Computed values

Compound; Space group; Case; experimental value; Method; Remark; Result
Mg₃BN₃; P6₃/mmc, #194; -; density 2.39 g/cm³ (hexagonal, Mg3BN3(I), low-pressure phase); HSE; -; "calculated direct gap E_g^dir 2.59 eV; ρ 2.41 g/cm³; energy relative to competing phases 38 meV atom⁻¹"
half-Heusler ScNiSb; F-43m; -; band gap 0.38 eV (Arrhenius fit of resistivity); HSE; -; "calculated direct gap E_g^dir 1.57 eV; calculated E_gap with SO coupling 0.35 eV"
4H-BaMnO₃; P6₃/mmc, #194; -; -; HSE; -; calculated direct gap E_g^dir 3.42 eV
rhombohedral Bi₂Te₃; R3̄m, #166; -; smallest direct gap 0.18 eV; HSE; -; calculated direct gap E_g^dir 0.86 eV
Ca3Ga2P4; C2/c; -; -; HSE; -; "calculated direct gap E_g^dir 1.76 eV; calculated E_gap with SO coupling 1.70 eV"
In6WO12; R-3; -; -; HSE; -; calculated direct gap E_g^dir 3.77 eV
Ge₂As₂Te₅; P3̄m1, #164; -; -; HSE; -; "calculated direct gap E_g^dir 0.53 eV; calculated E_gap with SO coupling 0.23 eV"
Tm2GeI2; R-3m; -; -; HSE; 4f levels left out; calculated direct gap E_g^dir 1.04 eV
LiMoO₂(PO₄); Pna2₁, #33; -; -; HSE; -; calculated direct gap E_g^dir 4.13 eV
ZnInGaS₄; I4̄, #82; -; -; HSE; -; calculated direct gap E_g^dir 3.09 eV
GaSiTe; R-3m; -; -; HSE; -; calculated direct gap E_g^dir 1.64 eV
CuAu-ordered Ga₂AsP; P4̄m2, #115; -; "Ga2AsP (alloy, F-43m): band gap 2.0 eV (300 K); GaP0.5As0.5 (alloy, F-43m): smallest direct gap 2.04 eV (polycrystal, 1e+17 carriers per cm³, 300 K, electroreflectance)"; HSE; -; "calculated direct gap E_g^dir 1.96 eV; calculated E_gap with SO coupling 1.81 eV"
Sr4CaAu2O8; I4/mmm; -; -; HSE; -; "calculated direct gap E_g^dir 2.82 eV; calculated E_gap with SO coupling 2.82 eV"
CdI2-type HfS₂; -; -; band gap 1.96 eV (indirect), density 6.03 g/cm³; HSE06+D3; -; "calculated direct gap E_g^dir 2.66 eV; calculated E_gap with SO coupling 1.57 eV; ρ 6.32 g/cm³; energy relative to competing phases -80 meV atom⁻¹"
NaLiAs₂S₄; P1, #1; -; -; HSE; -; "calculated direct gap E_g^dir 2.09 eV; calculated E_gap with SO coupling 2.07 eV"
CdAlSbTe; Pmn2₁, #31; -; -; HSE06+D3; -; "calculated direct gap E_g^dir 2.05 eV; calculated E_gap with SO coupling 1.82 eV; ρ 5.30 g/cm³; energy relative to competing phases 7 meV atom⁻¹"
Ag₂CdGeS₄; Pmn2₁, #31; -; "density 4.8334 g/cm³ (orthorhombic, Pmn2_1, X-ray density); Ag2CdGeS4 (Pna21): band gap 2.32 eV (UV/vis/NIR diffuse reflectance)"; r2SCANh; -; "calculated direct gap E_g^dir 1.74 eV; ρ 4.78 g/cm³; energy relative to competing phases -11 meV atom⁻¹"
wurtz-stannite Ag₂CdSiS₄; -; -; band gap 2.56 eV (powder, diffuse reflectance); HSE; -; "calculated direct gap E_g^dir 2.23 eV; calculated E_gap with SO coupling 2.23 eV"
KLiO; I4/mmm, #139; -; -; HSE; -; calculated direct gap E_g^dir 2.86 eV
YMoN₃; C2/c, #15; -; -; HSE; -; "calculated direct gap E_g^dir 3.20 eV; calculated E_gap with SO coupling 3.01 eV; ρ 5.02 g/cm³; energy relative to competing phases 1 meV atom⁻¹"
BaY₂NiO₅; Immm, #71; -; band gap 2.3 eV (photoemission and inverse photoemission); HSE; -; "calculated direct gap E_g^dir 4.07 eV; calculated E_gap with SO coupling 3.63 eV"
Zr₃SiO₈; I4̄2m, #121; -; -; HSE; -; "calculated direct gap E_g^dir 5.89 eV; calculated E_gap with SO coupling 5.66 eV"
CsCl₂F; P4/mmm, #123; -; -; HSE; -; calculated direct gap E_g^dir 4.17 eV
Ca4Hf4O11; Pm; -; -; HSE; -; calculated direct gap E_g^dir 1.52 eV
HgZn₂Te₃; Imm2, #44; -; -; HSE06+D3; -; "calculated direct gap E_g^dir 1.51 eV; calculated E_gap with SO coupling 1.22 eV; ρ 6.74 g/cm³; energy relative to competing phases 4 meV atom⁻¹"
Cu2HgSiTe3Se; Cm; -; -; HSE; -; calculated direct gap E_g^dir 0.81 eV
Co₂Sn₃Se₃; R3̄, #148; -; -; HSE; -; "calculated direct gap E_g^dir 1.13 eV; calculated E_gap with SO coupling 0.93 eV"
Na₂ZnRhO₄; P2/c, #13; -; -; HSE; -; "calculated direct gap E_g^dir 1.71 eV; calculated E_gap with SO coupling 1.69 eV; ρ 5.36 g/cm³; energy relative to competing phases 1 meV atom⁻¹"
In₅SnSb₃Te; P1, #1; -; -; HSE; -; calculated direct gap E_g^dir 0.31 eV
olivine-type Ca₂GeS₄; -; -; -; HSE; -; calculated direct gap E_g^dir 3.74 eV
quartz (SiO₂); P3₂21, #154; non-spin-polarized; "SiO2 (P42/mnm): optical gap 8.75 eV (single crystal, 290 K, optical absorption threshold); SiO2 (α-quartz (low quartz), P3121): density 2.65 g/cm³"; HSE; -; "calculated direct gap E_g^dir 8.02 eV; ρ 2.56 g/cm³"
TiGeO₄; Cmmm, #65; -; -; HSE; -; "calculated direct gap E_g^dir 2.91 eV; calculated E_gap with SO coupling 2.91 eV"